Task: estimate the PBE+U result for Eu$_3$AlO$_4$F [I4/mcm].
Answer: cell parameter a 6.828 Å and c-axis lattice parameter 11.26 Å

Task: estimate the PBE result for InGa4N5 [R3m] (+3% shear strain between [11-20] and [1-100]).
Answer: hole effective mass (harmonic mean over directions) 0.327 m0, strain energy per atom 3.483 meV atom⁻¹ and shear stress 2.948 GPa

Task: estimate the PBE result for Mg$_6$FeNiO$_8$ [Fm$\bar{3}$m] (remark: not the ground state; doubtful).
Answer: net magnetization 0.28 μ_B/atom

Q: What does GW (G₀W₀@PBE) give for HfSnO$_4$ [P$\bar{3}$m1] (biaxially strained by -2% in the (0001) plane)?
A: The computed smallest valence-to-conduction band gap at the same k-point is 4.347 eV.

Q: What does rVV10 give for ScNbGe$_2$F$_6$ [Amm2] (same cell size and shape as ScNbSn$_2$F$_6$)?
A: The avg. NN distance r$_{NN}$ is 2.209 Å and the ⟨d⟩ from the Ge site to its 2 NNs is 2.558 Å.

Task: estimate the r²SCAN result for Mg$_5$ZnS$_6$ [C2/m] (under uniaxial strain of +2% in the [100] direction).
Answer: V/N 17.5 Å³ per atom

Task: estimate the r²SCAN result for PbSi$_7$C$_8$ [P3m1].
Answer: V/N 11.2 Å³ per atom

Task: estimate the LDA result for VO2 [I4/m] (at 10 GPa).
Answer: max. atomic spin moment m$_s$ 1.090 μB

Task: estimate the r²SCAN result for CsMnBi [P4/nmm] (same cell size and shape as RbMnBi).
Answer: computed smallest valence-to-conduction band gap at the same k-point 0.978 eV

Task: estimate the rev-vdW-DF2 result for Pb8S3Se5 [Pm] (-1.6% biaxial strain in the (001) plane).
Answer: V/N 27.5 Å³ per atom

Task: estimate the PBE0@PBE result for WMoS2Se2 [Cm].
Answer: computed smallest valence-to-conduction band gap at the same k-point 2.344 eV
Experiment gives WMoS2Se2 (alloy, P63/mmc) an optical gap of 1.74 eV (nanostructure, UV-Vis absorbance).

Q: What does LDA give for B2 PdAl?
A: The electronic density of states near the Fermi level (within about 0.2 eV) is 0.310 states/eV per atom, the average v$_F$ is 9.983 10⁵ m/s, the arithmetic mean of the Voigt and Reuss shear moduli is 57.98 GPa, the VRH-averaged elastic modulus E is 157.3 GPa, the elastic stiffness coefficient c$_{11}$ is 221.4 GPa and the elastic stiffness coefficient c$_{12}$ is 164.1 GPa.

Q: What does MACE-MPA-0 (machine-learned potential) give for TaNb2N3 [Amm2] (+3% uniaxial strain along [010])?
A: The strain energy per atom is 15.10 meV atom⁻¹ and the uniaxial stress (tension positive) is 14.54 GPa.

Task: estimate the PET-OMat-S+D3(BJ) (machine-learned potential) result for MgZnTe$_2$ [P3m1] (remark: without LO-TO splitting).
Answer: highest-frequency Γ mode without LO–TO splitting 270 1/cm

Q: What does PET-OMAD-S+D3(BJ) (machine-learned potential) give for MgZnSe$_2$ [P3m1] (biaxially strained by -1.6% in the (0001) plane)?
A: The V/N is 23.0 Å³ per atom.

Task: estimate the PET-OMAD-S (machine-learned potential) result for Nb$_2$AsP [Pc] (under uniaxial strain of -1.5% in the [100] direction).
Answer: V/N 16.3 Å³ per atom